Calculated properties

## monoclinic Ga7P4As3 (space group Cm, No. 8)
r2SCAN results
a-axis length: 6.795 Å
b-axis lattice constant: 3.918 Å
cell length c: 22.51 Å

## Fe3Pt4Cu (space group P4/mmm)
PBEsol results
a-axis length: 2.700 Å
cell length c: 14.66 Å

## monoclinic Co3FeB4 (space group Pm, No. 6), Cu_Co center (site 3 of 3), with 16.7% copper
r2SCAN results
a-axis length: 3.927 Å
b-axis lattice constant: 2.998 Å
cell length c: 5.293 Å
avg. dopant–NN distance (7 neighbors): 2.176 Å
relative change in volume per atom: 1.417 %

## LaCoC2 (space group Amm2)
r2SCAN results
a-axis length: 3.937 Å
b-axis lattice constant: 4.529 Å
cell length c: 6.108 Å

## monoclinic Hf6C5O (space group C2/m, No. 12)
r2SCAN results
a-axis length: 5.671 Å
b-axis lattice constant: 9.815 Å
cell length c: 5.667 Å
density: 12.82 g/cm^3
mean distance to the closest neighbouring atom: 2.274 Å
lattice parameter β (conventional cell): 109.5 degrees

## monoclinic Co3U (space group C2/m, No. 12), Ni_Co center (site 1 of 3), substitution level 1/27
r2SCAN results
a-axis length: 8.204 Å
b-axis lattice constant: 4.737 Å
cell length c: 8.397 Å
avg. dopant–NN distance (6 neighbors): 2.431 Å
relative change in volume per atom: 0.153 %

## MgLa2CoO6 (space group R-3)
r2SCAN results
a-axis length: 5.483 Å
cell length c: 13.18 Å

## orthorhombic AuPdCs2O4 (space group Amm2, No. 38)
r2SCAN results
a-axis length: 5.999 Å
b-axis lattice constant: 5.194 Å
cell length c: 12.52 Å
density: 5.392 g/cm^3
mean distance to the closest neighbouring atom: 2.235 Å
shortest interatomic contact: 1.983 Å

## monoclinic Pd3Te4 (space group C2/m, No. 12)
r2SCAN results
a-axis length: 13.21 Å
b-axis lattice constant: 4.181 Å
cell length c: 7.003 Å
density: 8.338 g/cm^3
mean distance to the closest neighbouring atom: 2.729 Å
lattice parameter β (conventional cell): 121.3 degrees

## A15 AuV3, Y_Au center, substitution level 1/8
r2SCAN results
a-axis length: 4.872 Å
avg. dopant–NN distance (12 neighbors): 2.819 Å
relative change in volume per atom: 1.973 %

## orthorhombic ordered Mg0.5Cd0.5S (space group Pmmn, No. 59), As_S center (next to 4 Cd and 2 Mg), substitution level 1/16
r2SCAN results
a-axis length: 3.795 Å
b-axis lattice constant: 5.337 Å
cell length c: 7.595 Å
avg. dopant–NN distance (6 neighbors): 2.721 Å
relative change in volume per atom: 1.008 %

## digallium pentatelluride (Ga2Te5) (space group No. 87), gold atom occupying a tellurium lattice site (4-fold site), 1 in 20
r2SCAN results
a-axis length: 8.092 Å
cell length c: 6.916 Å
avg. dopant–NN distance (4 neighbors): 2.817 Å
relative change in volume per atom: -1.482 %

## La2ZnN2 (space group I4/mmm), Al substituting for Zn, 1 in 5
r2SCAN results
a-axis length: 3.780 Å
cell length c: 12.66 Å
avg. dopant–NN distance (2 neighbors): 2.034 Å
relative change in volume per atom: 0.003 %

## Pt2Ge (space group P31m), Ti substituting for Ge (site 1 of 2), 1 in 9
PBEsol results
a-axis length: 6.849 Å
cell length c: 3.384 Å
avg. dopant–NN distance (9 neighbors): 2.591 Å
relative change in volume per atom: 0.408 %

## KScTl2I6 (space group R3), Br substituting for I (site 1 of 2), 1 in 18
r2SCAN results
a-axis length: 8.477 Å
cell length c: 21.34 Å
mean distance between the dopant and the closest atom: 2.638 Å
relative change in volume per atom: -1.162 %

## monoclinic RbSO2H (space group C2/m, No. 12)
r2SCAN results
a-axis length: 10.31 Å
b-axis lattice constant: 5.942 Å
cell length c: 11.88 Å

## tetragonal Rh2NpGe2 (space group I4/mmm, No. 139)
PBEsol results
a-axis length: 4.048 Å
cell length c: 10.43 Å

## Rh2O3(II)-type Al2O3, In_Al center, substitution level 1/16
HSE06 results
a-axis length: 7.078 Å
b-axis lattice constant: 4.834 Å
cell length c: 4.981 Å
avg. dopant–NN distance (6 neighbors): 2.121 Å
relative change in volume per atom: 2.998 %

## orthorhombic Y5Si3 (space group Fmmm, No. 69)
r2SCAN results
a-axis length: 10.69 Å
b-axis lattice constant: 10.69 Å
cell length c: 13.60 Å

## rhombohedral NbKO3, Y_Nb center, substitution level 1/7
r2SCAN results
a-axis length: 5.761 Å
cell length c: 7.077 Å
avg. dopant–NN distance (6 neighbors): 2.217 Å
relative change in volume per atom: 4.225 %

## tetragonal Cu2ScLuO2Se2 (space group P4mm, No. 99)
r2SCAN results
a-axis length: 3.749 Å
cell length c: 8.733 Å
density: 7.265 g/cm^3
mean distance to the closest neighbouring atom: 2.310 Å
average distance d_avg from Se to the 4 nearest atoms: 2.504 Å

## tetragonal AgPt9Mg2 (space group P4/mmm, No. 123), Li_Mg center, substitution level 1/4
r2SCAN results
a-axis length: 3.939 Å
cell length c: 11.74 Å
avg. dopant–NN distance (12 neighbors): 2.751 Å
relative change in volume per atom: -0.940 %

## MgZn4Te5 (space group I-4m2), Ga substituting for Zn (site 1 of 2), 1 in 12
r2SCAN results
a-axis length: 4.385 Å
cell length c: 31.17 Å
avg. dopant–NN distance (4 neighbors): 2.789 Å
relative change in volume per atom: 1.389 %

## hexagonal V3S4 (space group P63/m, No. 176), F_S center (6-fold site), substitution level 1/16
r2SCAN results
a-axis length: 9.075 Å
cell length c: 3.217 Å
avg. dopant–NN distance (6 neighbors): 2.528 Å
relative change in volume per atom: -0.808 %

## delafossite AlAgO2 (space group R-3m, No. 166), Zn_Al center, substitution level 1/7
r2SCAN results
a-axis length: 2.909 Å
cell length c: 18.27 Å
avg. dopant–NN distance (6 neighbors): 2.062 Å
relative change in volume per atom: 1.322 %

## monoclinic H2Cd2SO6 (space group C2/c, No. 15)
r2SCAN results
a-axis length: 11.60 Å
b-axis lattice constant: 7.753 Å
cell length c: 6.486 Å

## CrB-type AlZr (space group Cmcm, No. 63)
r2SCAN results
a-axis length: 3.370 Å
b-axis lattice constant: 10.90 Å
cell length c: 4.274 Å
lab value: a = 3.359, b = 10.887, c = 4.274 Å (polycrystal, X-ray powder films, on the paper's own axes)

## trigonal PtSn2HfS8 (space group P3m1, No. 156), Se_S center (site 6 of 8), substitution level 1/24
r2SCAN+rVV10 results
a-axis length: 3.626 Å
cell length c: 23.32 Å
avg. dopant–NN distance (3 neighbors): 2.667 Å
relative change in volume per atom: 0.688 %

## orthorhombic NiY3 (space group Pnma, No. 62)
PBEsol results
a-axis length: 6.773 Å
b-axis lattice constant: 9.468 Å
cell length c: 6.268 Å
density: 5.378 g/cm^3
mean distance to the closest neighbouring atom: 2.711 Å
shortest interatomic contact: 2.700 Å
lab value: a = 6.908, b = 9.642, c = 6.355 Å (cementite Fe3C-type orthorhombic, Pnma setting, powder XRD, on the paper's own axes)

## BaSr2RhO5 (space group Immm), In substituting for Rh, 1 in 4
r2SCAN results
a-axis length: 3.910 Å
b-axis lattice constant: 6.007 Å
cell length c: 11.85 Å
avg. dopant–NN distance (6 neighbors): 2.135 Å
relative change in volume per atom: 2.438 %

## tetragonal AmOBr (space group P4/nmm, No. 129)
PBEsol results
a-axis length: 3.891 Å
cell length c: 8.087 Å
lab value: a = 3.982, c = 7.644 Å (diffraction)

## FeCoAs4 (space group P2/m)
PBEsol results
a-axis length: 5.177 Å
b-axis lattice constant: 2.922 Å
cell length c: 5.874 Å